Computed values

Zn4SSe2Te (P3m1); PBEsol; single-crystal elastic constant C33: 121.8 GPa; single-crystal elastic constant C44: 22.60 GPa; νH: 0.307; longitudinal sound velocity vl (polycrystalline): 4.340 km/s; transverse wave speed cT in a polycrystalline solid: 2.289 km/s; θD from the mean sound velocity: 268.4 K
BaSnS2 (R-3m), on the lattice of PbSnS2; PBEsol; single-crystal elastic constant C33: 109.3 GPa; single-crystal elastic constant C44: 67.79 GPa; νH: 0.354; longitudinal sound velocity vl (polycrystalline): 4.847 km/s; transverse wave speed cT in a polycrystalline solid: 2.302 km/s; θD from the mean sound velocity: 264.8 K [expt.: unstrained BaSnS2 (monoclinic, P21/c): Debye temperature 198 K (powder, calorimetric, heat capacity)]
S (sulphur) (P3121); RPBE (remark: doubtful: it relaxed to a cell whose proportions differ from the given one's by over 8%); single-crystal elastic constant C33: 88.89 GPa; single-crystal elastic constant C44: 1.94 GPa; νH: 0.269 [expt.: S (amorphous, glassy): Poisson's ratio 0.379 (273 K)]
Pt2Sn3 (P63/mmc); PBEsol; single-crystal elastic constant C33: 207.7 GPa; single-crystal elastic constant C44: 27.46 GPa; νH: 0.374; longitudinal sound velocity vl (polycrystalline): 3.752 km/s; transverse wave speed cT in a polycrystalline solid: 1.682 km/s; θD from the mean sound velocity: 203.6 K